compound & space group & system & theory & remark & result & experiment \\
\hline
hexagonal SrCd2Br6 & P-62m, no. 189 & - & LAK & - & calculated minimum vertical band gap 1.869 eV & - \\
trigonal VNiInBr6 & P312, no. 149 & - & r2SCAN meta-GGA & not the ground state & lowest q = 0 optical phonon frequency ν_opt (minus sign if imaginary) 46.58 cm⁻¹ & - \\
cubic GaAgZnCa & F-43m, no. 216 & - & PET-OMAD-S (machine-learned potential) & - & lowest q = 0 optical phonon frequency ν_opt (minus sign if imaginary) 88.28 cm⁻¹ & - \\
monoclinic MoWTeS2Se & Pm, no. 6 & - & PBEsol+DMFT & - & maximum long-time d-shell magnetic moment in the paramagnetic phase 0.056 Bohr magnetons; maximum instantaneous local moment of a d shell 1.754 Bohr magnetons & - \\
BaSrAu4 & C2/m & - & HISS & - & electronic DOS in a window of about ±0.4 eV centered on the Fermi energy 0.305 states/eV per atom & - \\
trigonal V2NbTaC2 & P3m1, no. 156 & - & MACE-MPA-0 (machine-learned potential) & - & ΔEf -0.5 eV per atom & - \\
trigonal WZrS2Te2 & P3m1, no. 156 & on the lattice of TiWS2Te2 & r2SCAN+rVV10+SOC & - & electronic DOS in a window of about ±0.2 eV centered on the Fermi energy 0.446 states/eV per atom & - \\
HfOsIrAl & F-43m & - & r2SCAN meta-GGA & doubtful & conduction-band effective mass 0.40 m_0 & - \\
rhombohedral In4PbP4Se & R3m, no. 160 & - & DFT (PBEsol) & without LO-TO splitting & top zone-centre optical mode 307 cm⁻¹ & - \\
tetragonal PbZnBeSiAs4 & I-4, no. 82 & on the lattice of BeZnGeSiAs4 & DFT-LDA & - & electronic DOS in a window of about ±0.2 eV centered on the Fermi energy 0.031 states/eV per atom & - \\
monoclinic AlPO4 & P2/c, no. 13 & - & r2SCAN meta-GGA & - & lowest q = 0 optical phonon frequency ν_opt (minus sign if imaginary) 299.5 cm⁻¹; average electronic part of the relative permittivity 3.317; isotropically averaged refractive index n(λ → ∞) 1.821 & AlPO4 (P3221): electronic permittivity 2.32 (in the basal plane, optical value quoted from Weber's handbook); AlPO4 (berlinite, hexagonal, P3121): refractive index 1.529 (at 589 nm) \\
triclinic Sn2K2Se5S & P1, no. 1 & - & M06-2X & - & calculated band gap 4.5 eV & - \\